Within PBEsol, BaCoPdAs2 [I-4m2, tetragonal] (remark: not the ground state) is found to have a volumetric mass density of 7.327 g/cc, an average nearest-neighbor distance of 2.616 Å, a unit cell dimension a of 4.092 Å, a c-axis lattice parameter of 12.25 Å and a mean Pd-site bond distance (CN = 4) of 2.422 Å. TiNb3 [P2/m, monoclinic] was studied in PBEsol, where its volumetric mass density equals 7.890 g/cc, its average nearest-neighbor distance equals 2.795 Å, its unit cell dimension a equals 2.809 Å, its lattice parameter b equals 4.569 Å, its c-axis lattice parameter equals 5.431 Å and its angle β between the conventional lattice vectors a and c equals 99.56 °. monoclinic HfO2 was studied in PBEsol, where its volumetric mass density equals 10.32 g/cc, its unit cell dimension a equals 5.078 Å, its lattice parameter b equals 5.157 Å, its c-axis lattice parameter equals 5.246 Å and its angle β between the conventional lattice vectors a and c equals 99.65 °. In experiments on it, the density is 10.3 g/cm³ (monoclinic, powder) and a = 5.116, b = 5.172, c = 5.295 Å (on the paper's own axes). Within PBEsol, cubic CsPbBr3 [Pm-3m] (-1% uniaxial strain along [110]) is found to have a volumetric mass density of 4.743 g/cc, an average nearest-neighbor distance of 3.174 Å, a shortest Br nearest-neighbour distance of 2.937 Å, a longest Br bond length in the first coordination shell of 2.942 Å and an average lateral strain of 0.390 %. In the lab, unstrained CsPbBr3 (orthorhombic, Pnma) shows a density of 4.87 g/cm³ (300 K). Within PBE, Li2Ag3In3 [Cm] (+3% biaxial strain in the (001) plane) is found to have a volumetric mass density of 7.066 g/cc, an average nearest-neighbor distance of 2.862 Å, a shortest In nearest-neighbour distance of 2.814 Å and a lattice strain Δd/d_0 of the (001) planes of -2.103 %. ordered Cd0.5Hg0.5S [P3m1, trigonal] was studied in PBE, where its volumetric mass density equals 5.892 g/cc, its average nearest-neighbor distance equals 2.580 Å, its unit cell dimension a equals 4.224 Å, its c-axis lattice parameter equals 6.877 Å and its mean S-site bond distance (CN = 4) equals 2.584 Å. Within r2SCAN, MoSi2 [Fm-3m, cubic] is found to have a volumetric mass density of 5.099 g/cc, an average nearest-neighbor distance of 2.525 Å, a unit cell dimension a of 5.830 Å and a shortest Mo nearest-neighbor distance of 2.525 Å. Experiment gives MoSi2 (I4/mmm) a density of 6.3 g/cm³ (theoretical (full) density). pyrochlore Y2Hf2O7 [Fd-3m] was studied in LDA, where its volumetric mass density equals 7.832 g/cc, its average nearest-neighbor distance equals 2.097 Å, its unit cell dimension a equals 10.31 Å and its mean Hf-site bond distance (CN = 6) equals 2.047 Å. YVO3 [P63/mmc] was studied in PBE, where its volumetric mass density equals 4.914 g/cc, its average nearest-neighbor distance equals 2.049 Å, its unit cell dimension a equals 3.458 Å, its c-axis lattice parameter equals 12.26 Å and its mean V-site bond distance (CN = 5) equals 1.996 Å. ZrAlN2 [P-3m1, trigonal] was studied in PBE, where its volumetric mass density equals 5.727 g/cc, its average nearest-neighbor distance equals 2.153 Å, its unit cell dimension a equals 3.016 Å, its c-axis lattice parameter equals 5.383 Å and its mean Al-site bond distance (CN = 6) equals 2.101 Å. ordered Sn0.125Si0.875 [P-43m, cubic] (biaxially strained by +1% in the (001) plane) was studied in PBE, where its volumetric mass density equals 2.920 g/cc, its average nearest-neighbor distance equals 2.424 Å, its shortest Sn nearest-neighbour distance equals 2.556 Å, its longest Sn bond length in the first coordination shell equals 2.556 Å and its lattice strain Δd/d_0 of the (001) planes equals -0.771 %. Within PBEsol, YAl7N8 [P4/mmm, tetragonal] is found to have a volumetric mass density of 4.347 g/cc, an average nearest-neighbor distance of 1.975 Å, a unit cell dimension a of 3.013 Å, a c-axis lattice parameter of 16.40 Å and a mean Al-site bond distance (CN = 6) of 2.090 Å.